First-principles data

compound; symmetry; system; expt.; method; bulk modulus K [GPa]
TaMoN2; P-6m2; -; -; PET-OMat-S (machine-learned potential); 354
NaInO2; R-3m; -; -; DFT (LDA); 110
Ta2CoNi; Pmmm; -; -; DFT-PBEsol; 235
fluorite-type PtSn2; Fm-3m; -; -; PET-OMAD-S (machine-learned potential); 93
GaP; -; -; bulk modulus 88.2 GPa (zincblende, ultrasonic); DFT-PBEsol; 85
zinc-blende ZnS; F-43m; +1% uniaxial strain along [110]; unstrained ZnS (zincblende, F-43m): bulk modulus 77.6 GPa; DFT-PBEsol; 78
Nb; -; -; bulk modulus 169 GPa (bcc); DFT-PBE; 171
TiTaMo2; Fm-3m; -; -; DFT-PBEsol; 214
rocksalt NaBr; -; -; bulk modulus 22.6 GPa (4.2 K); DFT-PBEsol; 22
W2PtAl5; P4/mmm; -; -; DFT-PBEsol; 173
Ti4CN2; I4/mmm; -; -; PET-MAD-S 1.6 (machine-learned potential); 203
Al2NP; P3m1; -; -; DFT-PBEsol; 117
KTaO3; Pm-3m; -; bulk modulus 235 GPa (cubic perovskite, adiabatic); r²SCAN+rVV10; 215
GaAl2P2As; I-4m2; -; -; DFT-PBEsol; 81
Mo2CGe; P-6m2; -; -; DFT-r2SCAN; 257
Na3YLu2S6; C2/m; -; -; DFT-PBEsol; 51